At the DFT (r2SCAN) level, the (0001) surface of β-Ge3N4 in P63/m (7.7 Å film) shows an electron affinity (EA) of 4.99 eV.
According to HSEsol, a neutral Si vacancy (site 1 of 4) in TiSi4C5 in R3m (40-atom cell) has a calculated max. energy gap near E_F of 1.316 eV and a calculated E_LUMO − E_HOMO of 1.316 eV.
According to DFT (r2SCAN), cubic intermetallic W₅Au₃ in Im3̄m, No. 229 has a cell volume per atom of 16.4 Å³/atom.
According to optB88-vdW, a slab model of the (100) surface of PdNiGeSi (~8 Å thick, indexed on the ordered crystal's axes) has a work function Φ of 4.56 eV.
According to r2SCAN+rVV10, Cl substituting for S (next to 1 Mo and 2 W) in TaWMo2S8 in Pmm2 (1 in 16) has a DOS near E_F (about ±0.4 eV) of 0.296 states/eV per atom.
According to PBEsol+D3, a cadmium-for-aluminum substitution (site 3 of 4) in kyanite (Al₂SiO₅) (1 in every 8 substituted) (remark: doubtful: it includes the strain energy of another functional's geometry) has an energy of substitution of 7.73 eV.
According to DFT (PBEsol), orthorhombic CuZn₂InSe₄ (copper zinc indium selenide) in Fmm2, No. 42 has a unit-cell edge length a of 8.064 angstrom, a unit-cell edge length b of 8.067 angstrom, a lattice parameter c of 11.42 angstrom, a calculated density of 5.588 g/cc, a mean nearest-neighbour distance of 2.433 angstrom and an average bond length from Cu to its 4 closest atoms of 2.393 angstrom.
At the PET-OMat-S (machine-learned potential) level, monoclinic intermetallic Ru₅Rh₂ in C2/m, No. 12 shows a bulk modulus of 281 GPa.
According to DFT (r2SCAN), the neutral gallium vacancy in trigonal In₂GaP₃ (indium gallium phosphide) in P3m1, No. 156 (cell size N_atoms = 24) has a mean radial displacement of the defect's first coordination shell (positive outward) of -0.054 angstrom and a maximum host-atom displacement of 0.331 angstrom.
In the lab, PbZr0.5Ti0.5O3 (alloy, P4mm) shows a refractive index of 2.54 (film, ellipsometry at 633 nm). In the lab, PbZr0.5Ti0.5O3 (perovskite, P4mm) shows an electronic permittivity of 5.64 (film, spectroscopic ellipsometry). According to DFT (PBE), orthorhombic lead zirconate titanate 50/50 in Pmm2, No. 25 has a mean electronic dielectric constant ε_∞ of 6.146 and a long-wavelength refractive index n_∞ averaged over polarisation directions of 2.479.
At the DFT (r2SCAN) level, Co3Ni4Sn4 in P3m1 shows a DOS near E_F (about ±0.4 eV) of 0.680 states/eV per atom, a spin polarization around the Fermi energy of -39.18 % and a maximum site-projected spin moment of 1.370 μ_B.
According to Stillinger-Weber (force field), triclinic Zn₁₀S₆TeSe₃ in P1, No. 1 has a bulk modulus of 82 GPa.
At the DFT (r2SCAN) level, MoVS4 in P-3m1 shows a DOS near E_F (about ±0.4 eV) of 0.146 states/eV per atom, a spin polarization around the Fermi energy of -34.23 % and a maximum site-projected spin moment of 0.961 μ_B.
According to DFT (PBEsol), Au substituting for Ru in RuAl in P4/mmm (under +3% of biaxial strain in the (001) plane, 1 in 16) has a DOS near E_F (about ±0.4 eV) of 0.667 states/eV per atom.
According to HSE06@PBE, an orthorhombic tantalum(V) oxide(010) slab in Pmmn, No. 59 (19.5 Å thick layer) has an ionization potential of 6.81 eV.
At the PW91 level, an orthorhombic InGa₂P₂As(010) slab in Imm2, No. 44 (4.0 Å thick layer) shows an ionization potential of 4.98 eV.
At the DFT (PBEsol) level, an orthorhombic ordered Ta₀.₂₅Nb₀.₇₅O₂(010) slab in Cmmm, No. 65 (7.0 Å thick layer) shows a work function Φ of 3.97 eV.
According to DFT (PBEsol), a tetragonal CdHfAs₂O₈(100) slab in I4̄m2, No. 119 (10.3 Å thick layer) has a calculated direct band gap of 2.800 eV.
At the WC level, a tetragonal Cd₂ZnS₂Se(100) slab in I4̄m2, No. 119 (8.1 Å thick layer) (remark: doubtful: it includes the strain energy of another functional's geometry) shows a specific surface energy of 0.38 J m⁻².
According to DFT (PBEsol), the (100) surface of TaNbN in P4/nmm (4.7 Å film) has a mean nearest-neighbour distance of 2.063 angstrom, a separation of the film's two opposite outermost atomic planes of 3.174 angstrom and a minimum nearest-neighbour distance of 1.991 angstrom.
According to rev-vdW-DF2, a nanosheet of monoclinic ordered Sn₀.₅Ge₀.₅Se₂ in P2/m, No. 10 (number of layers: 1) has an electron affinity (EA) of 5.75 eV.
According to DFT (r2SCAN), triclinic intermetallic TiMo₆ in P1̄, No. 2 has a DOS near E_F (about ±0.4 eV) of 0.593 states/eV per atom.
According to DFT (PBEsol), a sulfur-for-carbon substitution (next to 6 Ta) in trigonal Ta₂TiC₃ (tantalum titanium carbide) in P3̄m1, No. 164 (1 in every 12 substituted) has a unit-cell edge length a of 3.154 angstrom, a lattice parameter c of 7.670 angstrom, an average distance from the dopant site to its 6 nearest neighbors of 2.420 angstrom and an atomic volume change ΔΩ/Ω_0 of 3.771 %.
At the DFT (PBEsol) level, Ni substituting for Ti in BaSrTiSnO6 in I-4 (1 in 4) shows an energy of substitution of 8.76 eV.
When MoTe2 (P21/m) is measured, the formation enthalpy is -84 kJ/mol, or -0.2902 eV/atom (powder, 298.15 K, quoted from O'Hare and Hope). According to PET-OMAD-S (machine-learned potential), MoTe2 in P21/m (remark: doubtful: it includes the strain energy of another functional's geometry) has an E_form of -0.24 eV per atom.
At the PET-OMAD-S (machine-learned potential) level, rhombohedral Ta₂NbN₃ (tantalum niobium nitride) in R32, No. 155 shows a VRH shear modulus G of 197.1 GPa, a Hill-averaged Young's modulus of 487.6 GPa, a Γ-point frequency of the computational cell's topmost phonon branch of 546.2 cm-1, a ΔH_mix relative to TaN (P6̄m2) and NbN (P6̄m2) of -3.641 meV atom⁻¹, a polycrystalline Poisson's ratio ν (Hill average) of 0.237 and a longitudinal sound speed in the polycrystalline material of 6.655 km/s.
According to HSE03, a trigonal In₃As₂Sb(112̄0) slab in P3m1, No. 156 (6.6 Å thick layer) has an ionization potential of 5.08 eV.
According to DFT (PBEsol), orthorhombic ordered Zn₀.₂₅Cd₀.₇₅As₂ in C222, No. 21 has a v_t (polycrystal) of 1.948 km/s and a Debye temperature from elastic constants of 225.8 K.
According to HSE06@PBE, a CuPt-type In₀.₅Al₀.₅P(112̄0) slab (8.0 Å thick layer) has an electron affinity (EA) of 3.84 eV.
At the DFT (PBE) level, the (10-10) surface of InGaBiI in P63mc (4.4 Å film) shows an ionization potential of 5.00 eV.
According to DFT (PBE), ScNbB2 in Pmn21 has a cell volume per atom of 12.2 Å³/atom.
Measurements on GaP (zinc-blende, F-43m) find a surface energy of 1.9 J/m² ((110) face). At the DFT (PBEsol) level, a wurtzite gallium(III) phosphide(112̄0) slab (7.8 Å thick layer) shows a specific surface energy of 0.76 J m⁻².